Simulation summary

With PBEsol0, we obtain for NaIn4I5 (R-3m, rhombohedral) a bulk modulus of 17 GPa.
With MACE-MPA-0 (machine-learned potential), we obtain for TiC (P-6m2, hexagonal) (remark: doubtful: the cell is unstable against strain in DFT) a bulk modulus of 246 GPa. When TiC (Fm-3m) is measured, the bulk modulus is 240 GPa.
Calculations on Mg4In4Sn (Cm) with PET-OMAD-S (machine-learned potential) yield a bulk modulus of 42 GPa.
Calculations on SrFeSb2O6 (R3, rhombohedral) (cell parameters taken from CaFeSb2O6) with MACE-MPA-0 (machine-learned potential) yield a bulk modulus of 89 GPa.
With PET-OMAD-S+D3(BJ) (machine-learned potential), we obtain for Rh4BiP3S4 (P1, triclinic) (P1 atomic arrangement with 42% mixed pairs) a bulk modulus of 166 GPa.
With DFT-r2SCAN, we obtain for Cs2NaGaBr6 (Fm-3m, cubic) a bulk modulus of 20 GPa.
With HSE03, we obtain for YPd2Mg3 (P6/mmm, hexagonal) a bulk modulus of 71 GPa.
Calculations on PbCr2O5 (P21/m, monoclinic) with DFT-r2SCAN (remark: not the ground state) yield a bulk modulus of 72 GPa.